First-principles data

Task: estimate the PBEsol result for orthorhombic ordered TiSi0.5Ge0.5 (Pmmm, orthorhombic).
Answer: unit-cell parameter a 3.628 Å, unit-cell parameter b 3.769 Å, c 4.346 Å, ρ 5.490 g/cm³ and average nearest-neighbor distance ⟨dNN⟩ 2.615 Å

Q: What does PBEsol give for rhombohedral ordered K0.5Li0.5TaO3 (R3, rhombohedral) (under uniaxial strain of +3% in the [0001] direction)?
A: The unit-cell parameter a is 5.514 Å, the c is 14.31 Å, the ρ is 6.664 g/cm³, the average nearest-neighbor distance ⟨dNN⟩ is 2.011 Å, the minimum first-shell coordination distance d_min of Ta is 1.909 Å and the longest Ta–neighbour distance in the first coordination sphere is 2.108 Å.

Q: What does rev-vdW-DF2 give for monoclinic ordered WTiSe0.5S0.5Te3 (Pm, monoclinic)?
A: The unit-cell parameter a is 6.111 Å, the unit-cell parameter b is 3.518 Å, the c is 13.87 Å, the ρ is 7.464 g/cm³, the average nearest-neighbor distance ⟨dNN⟩ is 2.615 Å and the lattice angle β of the conventional cell is 91.82 °.

Q: What does PBE give for 4H-SiC ((0001) plane strained biaxially by -3%)?
A: The unit-cell parameter a is 3.001 Å, the c is 10.19 Å, the ρ is 3.351 g/cm³, the average nearest-neighbor distance ⟨dNN⟩ is 1.853 Å, the minimum first-shell coordination distance d_min of C is 1.852 Å and the longest C–neighbour distance in the first coordination sphere is 1.895 Å.
Measurements on unstrained SiC (4H, P63mc) find a = 3.08 Å (may contain about 1 at% Al, X-ray diffraction) and a density of 3.21 g/cm³.

Task: estimate the PBEsol result for rhombohedral Zr2NO (R-3m, rhombohedral) (under 10 GPa).
Answer: unit-cell parameter a 3.176 Å, c 15.62 Å, ρ 7.758 g/cm³, average nearest-neighbor distance ⟨dNN⟩ 2.228 Å, minimum first-shell coordination distance d_min of O 2.293 Å and longest O–neighbour distance in the first coordination sphere 2.293 Å

Q: What does PBE give for Tm2FeCo3Ge4 (P-4m2)?
A: The unit-cell parameter a is 3.960 Å and the c is 9.976 Å.

Task: estimate the PBEsol result for CoCuAl3 (P3m1) (+1% biaxial strain in the (11-20) plane).
Answer: unit-cell parameter a 4.064 Å, c 4.945 Å, ρ 4.815 g/cm³, average nearest-neighbor distance ⟨dNN⟩ 2.423 Å, minimum first-shell coordination distance d_min of Al 2.374 Å and longest Al–neighbour distance in the first coordination sphere 3.109 Å

Q: What does PBEsol give for Ru4Ir3 (P3m1) (at 12 GPa)?
A: The unit-cell parameter a is 2.679 Å, the c is 29.83 Å, the ρ is 17.57 g/cm³, the average nearest-neighbor distance ⟨dNN⟩ is 2.611 Å, the minimum first-shell coordination distance d_min of Ru is 2.574 Å and the longest Ru–neighbour distance in the first coordination sphere is 2.679 Å.

Q: What does r²SCAN give for monoclinic TiSiO4 (C2, monoclinic) (under uniaxial strain of +1.5% in the [001] direction)?
A: The unit-cell parameter a is 9.105 Å, the unit-cell parameter b is 5.145 Å, the c is 9.189 Å, the ρ is 2.161 g/cm³, the average nearest-neighbor distance ⟨dNN⟩ is 1.693 Å and the minimum first-shell coordination distance d_min of Si is 1.614 Å.

Task: estimate the rVV10 result for trigonal WTi3Se5Te3 (P3m1, trigonal).
Answer: unit-cell parameter a 3.564 Å, c 26.56 Å, ρ 6.283 g/cm³, average nearest-neighbor distance ⟨dNN⟩ 2.667 Å, minimum first-shell coordination distance d_min of Se 2.604 Å and longest Se–neighbour distance in the first coordination sphere 2.621 Å

Q: What does LDA give for a sheet of SnGeSeTe?
A: The unit-cell parameter a is 4.144 Å, the unit-cell parameter b is 4.469 Å, the average nearest-neighbor distance ⟨dNN⟩ is 2.680 Å, the thickness t measured between outermost atomic centres is 2.807 Å, the minimum first-shell coordination distance d_min of Se is 2.661 Å and the longest Se–neighbour distance in the first coordination sphere is 2.670 Å.

Task: estimate the PBEsol result for trigonal ordered In0.5Ga0.5P (P3m1, trigonal) ((0001) plane strained biaxially by -1.6%).
Answer: unit-cell parameter a 3.922 Å, c 6.644 Å, ρ 4.624 g/cm³, average nearest-neighbor distance ⟨dNN⟩ 2.391 Å, minimum first-shell coordination distance d_min of Ga 2.350 Å and longest Ga–neighbour distance in the first coordination sphere 2.388 Å

Q: What does r²SCAN give for orthorhombic ordered InAs0.125P0.125Sb0.75 (Imm2, orthorhombic) (under uniaxial strain of +1.5% in the [100] direction)?
A: The unit-cell parameter a is 9.210 Å, the unit-cell parameter b is 9.086 Å, the c is 12.74 Å, the ρ is 5.465 g/cm³, the average nearest-neighbor distance ⟨dNN⟩ is 2.726 Å and the minimum first-shell coordination distance d_min of Sb is 2.790 Å.

Task: estimate the PBE result for orthorhombic CsAgCl2.
Answer: unit-cell parameter a 4.472 Å, unit-cell parameter b 19.51 Å, c 5.777 Å, ρ 4.107 g/cm³ and average nearest-neighbor distance ⟨dNN⟩ 2.817 Å
Experiment gives CsAgCl2 (Cmcm) a = 4.376, b = 19.186, c = 5.685 Å (on the paper's own axes).

Q: What does LDA give for Co2NiSi6 (P-3m1)?
A: The unit-cell parameter a is 3.754 Å, the c is 9.145 Å, the ρ is 5.134 g/cm³ and the average nearest-neighbor distance ⟨dNN⟩ is 2.272 Å.

Task: estimate the PBEsol result for hexagonal MoRu (P-6m2, hexagonal) ((0001) plane strained biaxially by -1.2%).
Answer: unit-cell parameter a 2.706 Å, c 4.432 Å, ρ 11.64 g/cm³, average nearest-neighbor distance ⟨dNN⟩ 2.706 Å, minimum first-shell coordination distance d_min of Ru 2.706 Å and longest Ru–neighbour distance in the first coordination sphere 2.712 Å

Q: What does PBEsol give for rhombohedral Y3AlO6 (R3, rhombohedral)?
A: The unit-cell parameter a is 5.522 Å, the c is 14.18 Å, the ρ is 5.184 g/cm³, the average nearest-neighbor distance ⟨dNN⟩ is 2.032 Å, the minimum first-shell coordination distance d_min of Y is 2.165 Å and the longest Y–neighbour distance in the first coordination sphere is 2.376 Å.

Q: What does PBEsol give for tetragonal LaYAl2O6 (P4/mmm, tetragonal) (under uniaxial strain of -1.6% in the [001] direction)?
A: The unit-cell parameter a is 5.293 Å, the c is 3.659 Å, the ρ is 6.119 g/cm³, the average nearest-neighbor distance ⟨dNN⟩ is 2.004 Å, the minimum first-shell coordination distance d_min of Al is 1.829 Å and the longest Al–neighbour distance in the first coordination sphere is 1.872 Å.

Task: estimate the PBE result for orthorhombic ordered Sn0.0625Ge0.0625Si0.875 (Amm2, orthorhombic).
Answer: unit-cell parameter a 7.864 Å, unit-cell parameter b 7.857 Å, c 11.09 Å, ρ 2.833 g/cm³ and average nearest-neighbor distance ⟨dNN⟩ 2.379 Å

Task: estimate the PBEsol result for monoclinic ordered Sn0.25Si0.75O2 (C2/m, monoclinic) ((010) plane strained biaxially by +1%).
Answer: unit-cell parameter a 8.662 Å, unit-cell parameter b 5.649 Å, c 4.402 Å, ρ 5.104 g/cm³, average nearest-neighbor distance ⟨dNN⟩ 1.807 Å and minimum first-shell coordination distance d_min of O 1.764 Å

Task: estimate the LDA result for LiInOTe (Pmm2).
Answer: unit-cell parameter a 3.706 Å, unit-cell parameter b 4.058 Å, c 5.335 Å, ρ 5.492 g/cm³, average nearest-neighbor distance ⟨dNN⟩ 2.253 Å and minimum first-shell coordination distance d_min of O 2.094 Å

Task: estimate the r²SCAN result for Pb2SiSe4 (P21/c) (+2% uniaxial strain along [001]).
Answer: unit-cell parameter a 8.611 Å, unit-cell parameter b 7.272 Å, c 14.11 Å, ρ 5.988 g/cm³, average nearest-neighbor distance ⟨dNN⟩ 2.460 Å and minimum first-shell coordination distance d_min of Se 2.273 Å
As measured, Pb2SiSe4 (P21/c) has a = 8.567, b = 7.074, c = 13.616 Å (diffraction, on the paper's own axes).

Q: What does PBEsol give for hexagonal NaYPd10 (P6/mmm, hexagonal) (under uniaxial strain of -1.6% in the [0001] direction)?
A: The unit-cell parameter a is 5.240 Å, the c is 8.644 Å, the ρ is 9.502 g/cm³, the average nearest-neighbor distance ⟨dNN⟩ is 2.693 Å, the minimum first-shell coordination distance d_min of Na is 3.025 Å and the longest Na–neighbour distance in the first coordination sphere is 3.025 Å.

Q: What does PBEsol give for tetragonal PbTiO3 ((110) plane strained biaxially by -0.5%)?
A: The unit-cell parameter a is 3.871 Å, the c is 4.172 Å, the ρ is 8.052 g/cm³, the average nearest-neighbor distance ⟨dNN⟩ is 2.000 Å, the minimum first-shell coordination distance d_min of Pb is 2.511 Å and the longest Pb–neighbour distance in the first coordination sphere is 2.785 Å.
In the lab, unstrained PbTiO3 (tetragonal perovskite type, P4mm) shows a = 3.896, c = 4.136 Å. In the lab, unstrained PbTiO3 (tetragonal, P4mm) shows a density of 7.95 g/cm³ (single crystal, 293 K).